Calculated properties

## K2TlAsBr6 (R3)
PBEsol results
theoretical smallest valence-to-conduction band gap at the same k-point: 1.511 eV

## GaAl2As2Sb (I-4m2, tetragonal), +1.5% strain applied along the [100] axis
WC results
theoretical smallest valence-to-conduction band gap at the same k-point: 0.789 eV

## barium calcium sulfide (BaCaS2) (P6_3/mmc, hexagonal)
LDA results
theoretical smallest valence-to-conduction band gap at the same k-point: 2.407 eV

## Mg2Cd3S2Se3 (R3m, rhombohedral)
rVV10 results
theoretical smallest valence-to-conduction band gap at the same k-point: 0.858 eV

## SO3 (P2_1/c, monoclinic), biaxially strained by +3% in the (010) plane, cell otherwise fixed
LDA results
theoretical smallest valence-to-conduction band gap at the same k-point: 5.580 eV

## CdSiO3 (Ibam, orthorhombic), constrained to the ZnSiO3 lattice
RS-DDH results
theoretical smallest valence-to-conduction band gap at the same k-point: 5.673 eV
measured: unstrained CdSiO3 (P21/c): band gap 5.1 eV (powder, 10 K, synchrotron UV-VUV luminescence excitation edge)

## LuAgOS (Cmme, orthorhombic), constrained to the LuAuOS lattice
HSE06 results
theoretical smallest valence-to-conduction band gap at the same k-point: 2.212 eV

## BaSe2 (I4/mcm)
r2SCAN results
theoretical smallest valence-to-conduction band gap at the same k-point: 1.764 eV